First-principles data

| Formula | Space group | Case | Functional | Remark | Result | experimental value |
|---|---|---|---|---|---|---|
| orthorhombic yttrium zinc nitride Y2ZnN | Cmcm | fixed In2ZnN cell | r²SCAN | - | DOS within ~0.2 eV of EF 0.448 states/eV per atom | - |
| tetragonal calcium zirconium nitride Ca2Zr2N5 | P4/mmm | - | SG4 | - | DOS within ~0.2 eV of EF 0.512 states/eV per atom | - |
| triclinic C13H17I2N5O2Pt | P-1 | - | BEEF-vdW | doubtful: it includes the strain energy of another functional's geometry | heat of formation -0.16 eV per atom | - |
| tetragonal chromium iridium arsenide CrIr5As | P4/mmm | fixed CrPt5As cell | r²SCAN | - | total magnetic moment per atom 0.15 μB per atom | - |
| tellurite (tellurium dioxide) | - | -0.8% uniaxial strain parallel to [001] | rev-vdW-DF2 | - | mean atomic volume 15.1 Å³/atom | unstrained TeO2 (Pbca): volume 15.36 Å³/atom (diffraction) |
| rhombohedral InMg2SbO6 | R3 | - | GGA-PBEsol | - | median optical transition energy E_med 8.567 eV | - |
| Au2HgSnSSe3 | Cm | - | GGA-PBEsol | - | heat of formation -0.12 eV per atom | - |
| rhombohedral intermetallic Ag4Sn | R-3m | - | r²SCAN | - | mean atomic volume 19.1 Å³/atom | - |
| Pb2Zn2SnSe5 | R3m | - | PET-MAD-S 1.6 (machine-learned potential) | doubtful: it relaxed to a cell whose proportions differ from the given one's by over 8%; without LO-TO splitting | highest-frequency Γ mode without LO–TO splitting 207 cm-1 | - |
| orthorhombic Ag2GeSTe2 | Cmc2_1 | +1.6% uniaxial strain parallel to [100] | HSE | - | theoretical lowest direct band-gap energy E_dir 0.888 eV; median optical transition energy E_med 3.748 eV | - |
| hexagonal intermetallic Pt2Al3 | P6_3/mmc | P = 6 GPa | DFT-LDA | - | theoretical energy band gap 0.00 eV | - |
| monoclinic BiAsTe3 | P2_1/m | - | r²SCAN | - | conduction-band effective mass 0.13 mₑ | - |
| tetragonal intermetallic Ba2Pt3AuSn4 | P-4m2 | - | PET-OMat-S (machine-learned potential) | - | mean atomic volume 25.4 Å³/atom | - |
| orthorhombic lanthanum cadmium germanide La2Cd2Ge | Cmcm | - | r²SCAN | - | crystallographic density Dx 6.724 g/cm³; mean nearest-neighbor separation 2.958 angstrom; unit-cell parameter a 4.300 angstrom; unit-cell parameter b 28.54 angstrom; c-axis lattice parameter 4.630 angstrom; mean bond length between the Cd site and its 3 nearest neighbours 2.748 angstrom | - |
| orthorhombic barium yttrium carbide Ba7Y3C2 | Cmmm | - | GGA-PBEsol | - | min. optical phonon freq. at Γ (imag. as negative) -54.38 cm-1 | - |
| rhombohedral intermetallic PdCu | R-3m | P = 9 GPa | BLYP | - | theoretical energy band gap 0.00 eV | PdCu (Pm-3m) at ambient pressure: band gap 0 eV (metallic, no gap) |
| tetragonal NbBAsO | P4/nmm | - | SCAN+rVV10 | - | mean atomic volume 12.7 Å³/atom | - |
| rhombohedral Pb4GeSe3Te2 | R-3m | - | GFN1-xTB (tight binding) | without LO-TO splitting | highest-frequency Γ mode without LO–TO splitting 183 cm-1 | - |
| tetragonal intermetallic Co3Pt | I4/mmm | -1.5% uniaxial strain parallel to [001] | GGA-PBEsol | - | mean atomic volume 11.7 Å³/atom | - |
| monoclinic lanthanum cadmium silicide La2CdSi2 | C2/m | - | r²SCAN | - | DOS within ~0.2 eV of EF 0.284 states/eV per atom | - |
| rhombohedral intermetallic MnPt7 | R-3m | - | PET-OMat-S (machine-learned potential) | - | elastic Debye temperature θD 234.1 K | - |
| cubic lanthanum cadmium oxide La3CdO | Pm-3m | fixed La3ZnO cell | HSE | - | theoretical energy band gap 0.00 eV | - |
| orthorhombic intermetallic MgRuAl | Amm2 | - | HSE | - | theoretical energy band gap 0.00 eV | - |
| orthorhombic CdAg2SiSeTe3 | Aem2 | Cm configuration, 42% heteroatomic pairs | GGA-PBEsol | doubtful: the gap is so narrow that the bands may be crossed or inverted | theoretical energy band gap 0.13 eV | - |
| He | Fm-3m | at 4 GPa | GW (G0W0 from HSE06) | - | theoretical lowest direct band-gap energy E_dir 28.70 eV | - |
| rhombohedral Mn6Te5S | R3 | -0.8% uniaxial strain parallel to [11-20] | r2SCAN+rVV10 | - | total magnetic moment per atom 0.00 μB per atom | - |
| Ga3AlTeSe3 | P3m1 | +1.5% biaxial strain in the (0001) plane, other dimensions held | CHGNet 0.3.0+D3(BJ) (machine-learned potential) | - | strain energy 3.491 meV atom⁻¹; mean in-plane stress σ∥ (positive = tensile) 1.248 GPa | - |
| Cu | Fm-3m | - | HSE03 | - | mean atomic volume 11.9 Å³/atom | volume 11.50 Å³/atom (diffraction) |
| tetragonal intermetallic Pu2Pt2Ga | P4/mbm | - | GGA-PBEsol | not the ground state | K0 115 GPa | - |
| triclinic cadmium mercury zinc sulfide CdHg2ZnS4 | P1 | - | r²SCAN | - | mh* (harmonic average over directions) 0.235 mₑ; energy difference ΔE with respect to the I-42m ordered configuration 7.710 meV atom⁻¹ | - |
| cubic RbK2AsF6 | Fm-3m | - | LAK | - | mean atomic volume 19.8 Å³/atom | - |
| cubic W (tungsten) | Fd-3m | (001) plane strained biaxially by +1.5% | r2SCAN+rVV10 | - | DOS within ~0.2 eV of EF 1.274 states/eV per atom | - |